{"formula": "K2ScInO4", "sg": "P-6m2, no. 187", "case": "-1% biaxial strain in the (0001) plane", "xc": "DFT-PBEsol", "volume [A^3/atom]": 13.7}
{"formula": "Nb4ZnC2As", "sg": "P-6m2, no. 187", "xc": "MACE-MPA-0 (machine-learned potential)", "volume [A^3/atom]": 14.7}
{"formula": "C2H6Hg", "sg": "P21/c, no. 14", "xc": "PET-OMAD-S+D3(BJ) (machine-learned potential)", "volume [A^3/atom]": 9.6}
{"formula": "TiNBr", "sg": "R-3m", "case": "-0.75% biaxial strain in the (0001) plane", "xc": "DFT (LDA)", "volume [A^3/atom]": 15.3, "experiment": "unstrained TiNBr (Pmmn): volume = 18.26 Å³/atom (diffraction)"}
{"formula": "GeO2", "sg": "C2/m, no. 12", "case": "+1% uniaxial strain along [001]", "xc": "SevenNet-0 (machine-learned potential)", "volume [A^3/atom]": 22.3, "experiment": "unstrained GeO2 (P42/mnm): volume = 9.23 Å³/atom (diffraction)"}
{"formula": "TiMnFe2Ir2Al2", "sg": "P-4m2", "case": "P-4m2 order with 100% unlike pairs", "xc": "DFT-PBEsol", "volume [A^3/atom]": 12.6}
{"formula": "Li2ThBi2", "sg": "P-3m1, no. 164", "xc": "LDA+SOC", "volume [A^3/atom]": 26.6}
{"formula": "Mo3ReS6Te2", "sg": "Cm", "case": "at 4 GPa", "xc": "rev-vdW-DF2", "volume [A^3/atom]": 18.5}
{"formula": "KRuBi2O6", "sg": "R3, no. 146", "xc": "TM", "remark": "doubtful", "volume [A^3/atom]": 15.2}
{"formula": "RbK4CuAs2", "sg": "R-3m, no. 166", "xc": "DFT-PBEsol", "volume [A^3/atom]": 30.7}
{"formula": "HfNbF6", "sg": "Fm-3m, no. 225", "xc": "DFT-PBEsol", "volume [A^3/atom]": 17.5}
{"formula": "C8H6CrS4", "sg": "P-1", "xc": "rVV10", "volume [A^3/atom]": 14.6}
{"formula": "Rh4InAl3", "sg": "P4/mmm", "case": "-1% biaxial strain in the (001) plane", "xc": "DFT-PBEsol", "volume [A^3/atom]": 13.9}
{"formula": "Cu2ZnSiS3Te", "sg": "Cm, no. 8", "case": "Cm order with 50% unlike pairs", "xc": "PET-OMat-S (machine-learned potential)", "volume [A^3/atom]": 20.3}
{"formula": "Cd6S2Se3Te", "sg": "Cm, no. 8", "case": "+1.6% biaxial strain in the (001) plane", "xc": "DFT-r2SCAN", "volume [A^3/atom]": 29.0}
{"formula": "C5H8Te3", "sg": "C2/c, no. 15", "xc": "HSE06+D3", "volume [A^3/atom]": 15.7}
{"formula": "V2GeO6", "sg": "C2/m, no. 12", "case": "no spin", "xc": "DFT-r2SCAN", "volume [A^3/atom]": 10.0}
{"formula": "Ca3HfSnO7", "sg": "I4mm, no. 107", "xc": "DFT-r2SCAN", "volume [A^3/atom]": 13.6}
{"formula": "NbNi6Ge6", "sg": "P6/mmm, no. 191", "xc": "DFT-HSE06", "volume [A^3/atom]": 12.9}
{"formula": "VIr3", "sg": "Pm-3m", "case": "at 2 GPa", "xc": "DFT-r2SCAN", "volume [A^3/atom]": 13.7, "experiment": "VIr3 (Pm-3m) at ambient pressure: volume = 13.83 Å³/atom (diffraction)"}
{"formula": "MnCu3Fe6Al6", "sg": "C2, no. 5", "case": "-0.5% biaxial strain in the (010) plane", "xc": "DFT-PBEsol", "volume [A^3/atom]": 11.5}
{"formula": "Sc2FeGa4Sn2", "sg": "I4/mmm", "case": "+0.75% biaxial strain in the (001) plane", "xc": "DFT-PBEsol", "volume [A^3/atom]": 18.7}
{"formula": "SrMoSe4", "sg": "I41/amd, no. 141", "xc": "optB88-vdW", "volume [A^3/atom]": 32.5}
{"formula": "Cs2Cd2PBi", "sg": "P4mm", "xc": "DFT-HSE06", "volume [A^3/atom]": 34.4}